Compound  Space group  Case  Functional  Remark  Result  lab value
ordered Zr$_{0.5}$Hf$_{0.5}$N  Pmmn  -  DFT (PBE)  -  electronic DOS in a window of about ±0.2 eV centered on the Fermi energy 0.274 states/eV per atom  -
2H-carborundum  -  -  DFT (r2SCAN)  -  heat of formation -0.35 eV/atom  SiC (phase not stated): formation enthalpy = -65.3 kJ/mol (298 K)
MgHgZnTe$_{3}$  P3m1  P3m1 ordered phase, 33% dissimilar pairs  DFT (PBEsol)  -  lattice parameter a 4.487 angstrom; lattice constant c 10.97 angstrom; density ρ 5.844 g/cm3; average nearest-neighbor distance ⟨d$_{NN}$⟩ 2.709 angstrom  -
HfAg$_{3}$  P6$_{3}$/mmc  -  r2SCAN+SOC  -  electronic DOS in a window of about ±0.4 eV centered on the Fermi energy 0.852 states/eV per atom  -
In$_{2}$GaP$_{3}$  P3m1  -  B3PW91  -  calculated bandgap 1.45 eV  -
Ti2GeO6  C222  -1.2% uniaxial strain along [100]  HSEsol  -  calculated direct band gap 5.415 eV  -
AgNiAsCl  R3m  under biaxial strain of -1.5% in the (0001) plane  vdW-DF-cx  -  electronic DOS in a window of about ±0.2 eV centered on the Fermi energy 0.645 states/eV per atom; ⟨v$_{F}$⟩ 2.946 10⁵ m/s; strain energy per atom 2.100 meV atom⁻¹; direction-averaged in-plane stress σ$_{ip}$ (positive for tension) -1.552 GPa  -
ordered Sc$_{0.8}$In$_{0.2}$N  R-3m  under biaxial strain of +2% in the (0001) plane, other dimensions fixed  DFT-LDA  -  conduction-band effective mass 0.38 mₑ  -
Ba2FeSnO6  No. 123  -0.75% [001] uniaxial strain  DFT (PBE)  doubtful  electronic DOS in a window of about ±0.2 eV centered on the Fermi energy 0.092 states/eV per atom; electron spin polarization in an energy window around E$_{F}$ 19.55 %  -
K$_{5}$RbS$_{6}$  Amm2  under biaxial strain of -4.5% in the (100) plane  PBE+D3  -  strain energy per atom 15.60 meV atom⁻¹; direction-averaged in-plane stress σ$_{ip}$ (positive for tension) -1.699 GPa  -
Al$_{2}$NP  P3m1  -  DFT (PBE)  without LO-TO splitting  top zone-centre optical mode 630 cm⁻¹  -
GaBS2  P-6m2  -2.4% biaxial strain in the (0001) plane  HSE06@PBE  -  calculated direct band gap 3.739 eV  -
ordered AlP$_{0.5}$As$_{0.5}$  P-4m2  -  DFT (r2SCAN)  -  energy per atom referenced to the Cm structure -0.28 meV atom⁻¹  -
CoNiSi  F-43m  -  DFT (PBE)  -  mean atomic volume 12.9 Å3/atom  -
In$_{2}$GaSe$_{3}$  C2/m  under biaxial strain of -3% in the (001) plane  PBEsol+D3  -  calculated bandgap 0.96 eV  -
ReTe2  P-3m1  -  DFT (r2SCAN)  doubtful: it includes the strain energy of another functional's geometry  heat of formation 0.23 eV/atom  -
CdMg$_{4}$S$_{3}$Se$_{2}$  R3m  -  DFT (PBEsol)  -  static dielectric constant κ 7.5  -
GdPt$_{3}$  Pm-3m  -  DFT (PBE)  -  electronic DOS in a window of about ±0.2 eV centered on the Fermi energy 0.660 states/eV per atom; ⟨v$_{F}$⟩ 4.144 10⁵ m/s; electron spin polarization in an energy window around E$_{F}$ -2.24 %; largest local spin magnetic moment μ$_{spin}$ 6.957 μ_B  -
Sr$_{2}$RuBiO$_{6}$  Fm-3m  -  RPBE  not the ground state  largest local spin magnetic moment μ$_{spin}$ 1.929 μ_B  -
Nb2C  P-3m1  +1.6% biaxial strain in the (0001) plane  DFT (PBE)  -  frequency of the lowest Γ-point optical mode (negative values denote imaginary frequencies) 143.4 cm⁻¹  -
SnGeSi14  P-42m  +1.5% uniaxial strain along [001]  WC  -  calculated bandgap 0.18 eV  -
KScTi$_{2}$O$_{6}$  P4/mmm  -  HSE03  -  calculated bandgap 3.02 eV  -
TaNbAsP  Imm2  under biaxial strain of -2.4% in the (010) plane  DFT (r2SCAN)  -  maximum distance from Ta to its first-shell neighbors 2.588 angstrom; out-of-plane strain normal to (010) 2.242 %  -
GaSn2  Fm-3m  -  PW91  -  mean atomic volume 27.7 Å3/atom  -
Ni3Au2Cd3  Pmmm  -  SevenNet-l3i5 (machine-learned potential)  -  frequency of the lowest Γ-point optical mode (negative values denote imaginary frequencies) 55.11 cm⁻¹  -
ordered PbSe$_{0.5}$Te$_{0.5}$  R-3m  under biaxial strain of -1% in the (0001) plane  DFT (PBEsol)  without LO-TO splitting  top zone-centre optical mode 125 cm⁻¹  -
beta-Mn2V2O7  C2/m  +2.4% uniaxial strain along [010], other dimensions held  SCAN  -  largest local spin magnetic moment μ$_{spin}$ 4.378 μ_B  unstrained Mn2V2O7 (alpha, triclinic, P-1): ordered moment = 5.19 μB (single crystal, for Mn, 4 K, single-crystal neutron diffraction refinement)
TlGaSSe  P-6m2  -  PET-OMAD-S+D3(BJ) (machine-learned potential)  -  frequency of the lowest Γ-point optical mode (negative values denote imaginary frequencies) 21.61 cm⁻¹  -
CrPCl  P3m1  constrained to the CrAsCl lattice  rev-vdW-DF2  -  net magnetization 0.67 μB per atom  -
RuNiPt$_{2}$  P4/mmm  -  DFT (r2SCAN)  doubtful: it includes the strain energy of another functional's geometry  heat of formation 0.12 eV/atom  -
SnSi4Ge5  Imm2  +1% biaxial strain in the (001) plane  DFT (r2SCAN)  -  lattice parameter a 4.034 angstrom; length of lattice vector b 20.19 angstrom; lattice constant c 5.614 angstrom; density ρ 4.315 g/cm3; average nearest-neighbor distance ⟨d$_{NN}$⟩ 2.427 angstrom; shortest Si nearest-neighbour distance 2.404 angstrom  -
NbMoO$_{4}$  Cmmm  constrained to the NbTiO$_{4}$ lattice  DFT (PBE)  -  electronic DOS in a window of about ±0.2 eV centered on the Fermi energy 0.598 states/eV per atom; electron spin polarization in an energy window around E$_{F}$ -1.21 %; largest local spin magnetic moment μ$_{spin}$ 1.075 μ_B  -